Computed values

PBEsol gives orthorhombic IrF4 (Fdd2, no. 43) ((100) biaxial strain, ε = -1%) a volume per atom of 12.8 Å³ per atom.
PBEsol gives BeCu2ZrS4 (Ama2) a volume per atom of 17.2 Å³ per atom.
PET-MAD-S 1.6 (machine-learned potential) predicts that monoclinic SrRaSTe (Cm, no. 8) has a volume per atom of 36.6 Å³ per atom.
PBEsol predicts that orthorhombic Ir3RuO8 (Immm, no. 71) has a volume per atom of 10.5 Å³ per atom.
r²SCAN gives tetragonal PdMoWV (I4mm, no. 107) a volume per atom of 14.9 Å³ per atom.
PBEsol gives monoclinic CrNb6 (C2/m, no. 12) a volume per atom of 16.6 Å³ per atom.
PBEsol gives tetragonal GaHgZnV (I4/mmm, no. 139) a volume per atom of 15.4 Å³ per atom.
r2SCAN+rVV10 predicts that tetragonal AlCd3Pd4 (I4/mmm, no. 139) has a volume per atom of 16.0 Å³ per atom.
HSE06 gives FeSi (Pm-3m) (+1.5% biaxial strain in the (111) plane) a volume per atom of 10.1 Å³ per atom.
LDA predicts that cubic SnK2Cl6 has a volume per atom of 25.0 Å³ per atom. As measured, it has a volume of 27.45 Å³/atom (diffraction).
SOGGA11 predicts that orthorhombic Au3Pt3Mn2 (Pmmm, no. 47) has a volume per atom of 15.9 Å³ per atom.
PET-OMAD-S (machine-learned potential) gives orthorhombic SnAgCa4N2 (Amm2, no. 38) (uniaxially strained by +2.4% along [001]) a volume per atom of 20.8 Å³ per atom.
r2SCAN+rVV10 gives ScGe2SbTe5 (P3m1) (-2% biaxial strain in the (0001) plane) a volume per atom of 28.3 Å³ per atom.
PBEsol gives hexagonal AgCu3 (P63/mmc, no. 194) a volume per atom of 12.7 Å³ per atom.
r²SCAN gives orthorhombic Ca3SiO (Imma, no. 74) (uniaxially strained by +1% along [010]) a volume per atom of 21.0 Å³ per atom. As measured, unstrained Ca3SiO (Pnma) has a volume of 20.98 Å³/atom (diffraction).
BEEF-vdW gives La4SnAsTe2 (P2/m) a volume per atom of 34.1 Å³ per atom.
HSE06 gives hexagonal NaKRbP (P63mc, no. 186) a volume per atom of 32.5 Å³ per atom.
HSE06+D3 gives cubic SiH4 (I-43m, no. 217) (remark: doubtful: two programs disagree under rVV10) a volume per atom of 14.1 Å³ per atom.
r²SCAN gives AuGaSe2 (R-3m) a volume per atom of 23.7 Å³ per atom.
MACE-MPA-0 (machine-learned potential) predicts that orthorhombic ZnPb2S2Se (Cmc21, no. 36) has a volume per atom of 29.9 Å³ per atom.
r²SCAN predicts that monoclinic CuSnBaSe3 (P21/m, no. 11) ((010) biaxial strain, ε = -2%) has a volume per atom of 26.5 Å³ per atom.
r²SCAN gives Cu3Au-type Ni3Pt (uniaxially strained by +3% along [110]) a volume per atom of 12.0 Å³ per atom.
PBEsol predicts that monoclinic AlW2ZrC4 (C2/m, no. 12) has a volume per atom of 10.6 Å³ per atom.
AFQMC gives cubic MgCsF3 (Pm-3m, no. 221) (I4/mcm before relaxation) a volume per atom of 14.7 Å³ per atom.
HSE06 predicts that Ti3MoGa2 (Cmmm) has a volume per atom of 15.5 Å³ per atom.
r²SCAN gives Pd3Al (Pm-3m) a volume per atom of 14.5 Å³ per atom.
AM05 predicts that tetragonal TiSnO3 (P4mm, no. 99) has a volume per atom of 13.1 Å³ per atom.
PBE gives hexagonal FeNb3Zr2 (P63/mmc, no. 194) a volume per atom of 18.9 Å³ per atom.
PET-OMat-S (machine-learned potential) predicts that trigonal Al3Cu10Ni (P3m1, no. 156) (under an applied pressure of 12 GPa) has a volume per atom of 11.5 Å³ per atom.
PBEsol gives tetragonal NbSrNO2 (P4mm, no. 99) a volume per atom of 13.6 Å³ per atom.
r²SCAN gives rhombohedral Sc3La5Sb8 (R-3m, no. 166) a volume per atom of 31.6 Å³ per atom.
PET-MAD-S 1.6 (machine-learned potential) gives monoclinic Na6Si2O7 (P2/c, no. 13) ((001) biaxial strain, ε = -1%) a volume per atom of 12.9 Å³ per atom.